Calculations on AgInAu2Sn [P3m1, no. 156] with DFT-PBE yield an average volume per atom of 22.6 Å^3/atom.
Calculations on lithium hexafluoroantimonate (LiSbF6) [R-3, no. 148] with PET-OMat-S (machine-learned potential) yield an average volume per atom of 14.3 Å^3/atom.
With DFT-PBEsol, we obtain for ThPd4Al8 [I4/mmm, no. 139] an average volume per atom of 16.2 Å^3/atom.
Experiment gives unstrained GaN (P63mc) a volume of 11.52 Å³/atom (diffraction). With PBE+D3(BJ), we obtain for wurtzite gallium nitride ((0001) plane strained biaxially by -0.75%) an average volume per atom of 11.5 Å^3/atom.
Calculations on AlB3N4 [Imm2] (at 1 GPa) with PBE+D3 yield an average volume per atom of 9.9 Å^3/atom.
Calculations on Mg3PdAu8 [P-4m2, no. 115] with SevenNet-l3i5 (machine-learned potential) yield an average volume per atom of 19.6 Å^3/atom.
When unstrained TiPdGe (P-62m) is measured, the volume is 15.52 Å³/atom (293 K, diffraction). With DFT-PBE, we obtain for TiPdGe [P-62m, no. 189] ((0001) plane strained biaxially by -0.5%) an average volume per atom of 15.8 Å^3/atom.
Experimentally, Ge (Fd-3m) at ambient pressure has a volume of 22.64 Å³/atom (298 K, diffraction). With MACE-MPA-0 (machine-learned potential), we obtain for Ge [Ia-3] (at 2.5 GPa) an average volume per atom of 21.0 Å^3/atom.
With DFT-PBE, we obtain for Zr3Ge3N8 [R3] an average volume per atom of 13.8 Å^3/atom.
Calculations on SnGeN2 [I-42d] (at 8 GPa) with DFT-PBEsol yield an average volume per atom of 13.2 Å^3/atom.
With optB88-vdW, we obtain for CoPd3Ge2Si2 [Pm, no. 6] (P = 6 GPa) an average volume per atom of 14.7 Å^3/atom.
With DFT (r2SCAN), we obtain for ordered CaI0.25Br1.75 [Cm, no. 8] an average volume per atom of 34.1 Å^3/atom.